Computed values

rhombohedral AlB₄N₄P [R3m], +0.75% (0001) biaxial strain by PBE → unit-cell parameter a 2.842 Å, unit-cell parameter c 34.83 Å, D_calc 3.215 g/cm3, nearest-neighbor distance averaged over all atoms 1.635 Å, minimum first-shell distance around P 1.832 Å, longest P bond length in the first coordination shell 1.967 Å
TiSi3O8 [C2] by PBEsol (remark: doubtful) → unit-cell parameter a 7.377 Å, unit-cell parameter c 7.405 Å, Ti-site bond length averaged over the 4 nearest neighbours 1.800 Å
monoclinic NaInI₂O₆ [Pc], +0.75% (001) biaxial strain by PBEsol → unit-cell parameter a 6.006 Å, b-axis length 11.32 Å, unit-cell parameter c 8.747 Å, D_calc 3.742 g/cm3, nearest-neighbor distance averaged over all atoms 1.924 Å, minimum first-shell distance around In 1.940 Å
trigonal W₃SnS₅Se₃ [P3m1], uniaxial [11-20] strain of -3% by PBE+D3(BJ) → unit-cell parameter a 3.256 Å, unit-cell parameter c 25.37 Å, D_calc 7.757 g/cm3, nearest-neighbor distance averaged over all atoms 2.490 Å, minimum first-shell distance around W 2.414 Å, longest W bond length in the first coordination shell 2.540 Å
tetragonal ordered W₀.₅Mo₀.₅O₃ [P4/mmm] by PBEsol → unit-cell parameter a 3.800 Å, unit-cell parameter c 7.599 Å, D_calc 5.688 g/cm3, nearest-neighbor distance averaged over all atoms 1.898 Å
monoclinic Ag₅CuSn₂ [Pm] by PBE → unit-cell parameter a 5.149 Å, b-axis length 4.809 Å, unit-cell parameter c 6.030 Å, D_calc 9.345 g/cm3, nearest-neighbor distance averaged over all atoms 2.910 Å, β angle of the conventional unit cell 90.27 degrees
cubic ZrMoRuAu [F-43m], pressurized to 2 GPa by PBE → unit-cell parameter a 6.503 Å, D_calc 11.72 g/cm3, nearest-neighbor distance averaged over all atoms 2.816 Å, Zr-site bond length averaged over the 8 nearest neighbours 2.816 Å
trigonal In₃GaSe₂S₂ [P3m1] by PBE+D3(BJ) → unit-cell parameter a 3.885 Å, unit-cell parameter c 16.31 Å, D_calc 4.957 g/cm3, nearest-neighbor distance averaged over all atoms 2.552 Å, minimum first-shell distance around S 2.534 Å, longest S bond length in the first coordination shell 2.537 Å
hexagonal Ge₂Sb₂Te₅ [P-3m1] by rev-vdW-DF2 → unit-cell parameter a 4.276 Å, unit-cell parameter c 17.13 Å, D_calc 6.284 g/cm3, nearest-neighbor distance averaged over all atoms 3.002 Å, minimum first-shell distance around Te 2.987 Å, longest Te bond length in the first coordination shell 3.193 Å; vs observed: a = 4.225 Å (trigonal), density = 6.441 g/cm³ (trigonal, X-ray density)
SnSSe [Cm], -1% biaxial strain in the (001) plane by r²SCAN+D3(BJ) → unit-cell parameter a 13.66 Å, b-axis length 3.707 Å, unit-cell parameter c 9.002 Å, D_calc 5.212 g/cm3, nearest-neighbor distance averaged over all atoms 2.611 Å, minimum first-shell distance around S 2.574 Å
modified pyrochlore RbNiCrF₆ [Imma] by PBE+U → unit-cell parameter a 7.291 Å, b-axis length 7.383 Å, unit-cell parameter c 10.42 Å
monoclinic Cd₂Sn₄S₃Se₃ [P2/m], +3% (100) biaxial strain by PBEsol → unit-cell parameter a 6.866 Å, b-axis length 4.213 Å, unit-cell parameter c 10.16 Å, D_calc 5.834 g/cm3, nearest-neighbor distance averaged over all atoms 2.826 Å, minimum first-shell distance around Se 2.689 Å
tetragonal NbCo₂Pt [P4/mmm], uniaxial [110] strain of -1% by PBEsol → unit-cell parameter a 3.771 Å, unit-cell parameter c 3.598 Å, D_calc 13.17 g/cm3, nearest-neighbor distance averaged over all atoms 2.606 Å, minimum first-shell distance around Pt 2.606 Å, longest Pt bond length in the first coordination shell 2.681 Å
orthorhombic perovskite ScAlO₃ by PBEsol → unit-cell parameter a 5.226 Å, b-axis length 7.210 Å, unit-cell parameter c 4.925 Å, D_calc 4.293 g/cm3, nearest-neighbor distance averaged over all atoms 1.926 Å, minimum first-shell distance around O 1.885 Å; vs observed: a = 5.232, b = 7.204, c = 4.937 Å (diffraction, on the paper's own axes), density = 4.28 g/cm³ (perovskite)
orthorhombic ordered Hg₀.₂₅Zn₀.₇₅Te [Amm2] by PBEsol → unit-cell parameter a 4.369 Å, b-axis length 8.742 Å, unit-cell parameter c 12.37 Å, D_calc 6.378 g/cm3, nearest-neighbor distance averaged over all atoms 2.652 Å, minimum first-shell distance around Hg 2.774 Å
hexagonal La₂BiAlO₆ [P-6m2] by PBE → unit-cell parameter a 3.900 Å, unit-cell parameter c 12.20 Å, D_calc 6.302 g/cm3, nearest-neighbor distance averaged over all atoms 2.161 Å
ZrCrN2 [R-3m], at 6 GPa by PBEsol → unit-cell parameter a 3.120 Å, unit-cell parameter c 14.00 Å, D_calc 7.227 g/cm3, nearest-neighbor distance averaged over all atoms 2.116 Å, Cr-site bond length averaged over the 6 nearest neighbours 2.084 Å
orthorhombic Cd₅ZnP₂BiAs [Amm2] by PBEsol → unit-cell parameter a 6.752 Å, b-axis length 8.620 Å, unit-cell parameter c 8.484 Å, D_calc 6.545 g/cm3, nearest-neighbor distance averaged over all atoms 2.523 Å
orthorhombic BeGeCTe [I2₁2₁2₁], +1.5% (010) biaxial strain by PBEsol → unit-cell parameter a 4.981 Å, b-axis length 4.883 Å, unit-cell parameter c 11.05 Å, D_calc 5.469 g/cm3, nearest-neighbor distance averaged over all atoms 2.081 Å, minimum first-shell distance around Te 2.564 Å
In4Te2SeS [P3m1], -3% biaxial strain in the (0001) plane by PBE+D3(BJ) → unit-cell parameter a 4.024 Å, unit-cell parameter c 17.30 Å, D_calc 5.650 g/cm3, nearest-neighbor distance averaged over all atoms 2.699 Å, minimum first-shell distance around Se 2.659 Å, longest Se bond length in the first coordination shell 2.659 Å
monoclinic ordered NiSi₀.₂₅Ge₀.₇₅ [Pm], +2% (001) biaxial strain by r2SCAN → unit-cell parameter a 5.389 Å, b-axis length 3.468 Å, unit-cell parameter c 5.643 Å, D_calc 7.570 g/cm3, nearest-neighbor distance averaged over all atoms 2.321 Å, minimum first-shell distance around Ni 2.267 Å
rhombohedral perovskite LaAlO₃, +3% (11-20) biaxial strain by LDA → unit-cell parameter a 5.406 Å, unit-cell parameter c 13.34 Å, D_calc 6.473 g/cm3, nearest-neighbor distance averaged over all atoms 2.024 Å, minimum first-shell distance around Al 1.891 Å, longest Al bond length in the first coordination shell 1.931 Å; vs observed: unstrained LaAlO3 (perovskite, R-3c): a = 3.791 Å (298 K, pseudocubic); unstrained LaAlO3 (rhombohedral perovskite, R-3c): density = 6.51 g/cm³
trigonal NbW₂ReSe₈ [P3m1] by PBE+D3(BJ) → unit-cell parameter a 3.327 Å, unit-cell parameter c 25.08 Å, D_calc 8.830 g/cm3, nearest-neighbor distance averaged over all atoms 2.544 Å, minimum first-shell distance around Re 2.507 Å, longest Re bond length in the first coordination shell 2.525 Å
monoclinic ZnGa₂Te₄ [C2] by PBE → unit-cell parameter a 8.568 Å, b-axis length 11.99 Å, unit-cell parameter c 6.062 Å, D_calc 5.388 g/cm3, nearest-neighbor distance averaged over all atoms 2.673 Å; vs observed: ZnGa2Te4 (defect chalcopyrite, I-4): density = 5.67 g/cm³ (structure type marked uncertain)
monoclinic ordered In₀.₇₅Ga₀.₂₅N [Pm], +1% (010) biaxial strain by PBEsol → unit-cell parameter a 8.250 Å, b-axis length 3.408 Å, unit-cell parameter c 8.294 Å, D_calc 6.712 g/cm3, nearest-neighbor distance averaged over all atoms 2.070 Å, minimum first-shell distance around N 1.947 Å
B20 RhSn by r2SCAN → unit-cell parameter a 5.160 Å, D_calc 10.71 g/cm3, nearest-neighbor distance averaged over all atoms 2.699 Å, minimum first-shell distance around Rh 2.699 Å, longest Rh bond length in the first coordination shell 3.173 Å; vs observed: a = 5.132 Å (FeSi type (B20))
InAlTe2 [R-3m] by PBE → unit-cell parameter a 4.160 Å, unit-cell parameter c 23.42 Å, D_calc 5.635 g/cm3, nearest-neighbor distance averaged over all atoms 2.984 Å, minimum first-shell distance around Al 2.857 Å, longest Al bond length in the first coordination shell 2.857 Å
spinel CdAl₂O₄ by PBEsol → unit-cell parameter a 8.394 Å, D_calc 5.175 g/cm3, nearest-neighbor distance averaged over all atoms 1.968 Å, minimum first-shell distance around O 1.944 Å, longest O bond length in the first coordination shell 2.111 Å
monoclinic YLuSi₂O₇ [C2], uniaxial [001] strain of -1.6% by r2SCAN → unit-cell parameter a 6.855 Å, b-axis length 8.978 Å, unit-cell parameter c 4.657 Å, D_calc 5.115 g/cm3, nearest-neighbor distance averaged over all atoms 1.736 Å, minimum first-shell distance around Y 2.241 Å
BaSrHf2O6 [P4/mmm], -2% biaxial strain in the (001) plane by PBE → unit-cell parameter a 4.101 Å, unit-cell parameter c 8.451 Å, D_calc 7.920 g/cm3, nearest-neighbor distance averaged over all atoms 2.233 Å, minimum first-shell distance around O 2.051 Å, longest O bond length in the first coordination shell 2.142 Å
orthorhombic SnS [Pnma], +1.5% (100) biaxial strain by PBEsol → unit-cell parameter a 11.01 Å, b-axis length 4.046 Å, unit-cell parameter c 4.290 Å, D_calc 5.240 g/cm3, nearest-neighbor distance averaged over all atoms 2.630 Å, minimum first-shell distance around S 2.630 Å; vs observed: SnS (orthorhombic layered, Pnma): a = 3.98, b = 4.33, c = 11.18 Å (on the paper's own axes); unstrained SnS (orthorhombic, Pnma): density = 5.22 g/cm³ (298 K)
rhombohedral Sc₂LaAlO₆ [R3] by PBE → unit-cell parameter a 5.425 Å, unit-cell parameter c 14.45 Å, D_calc 4.758 g/cm3, nearest-neighbor distance averaged over all atoms 2.032 Å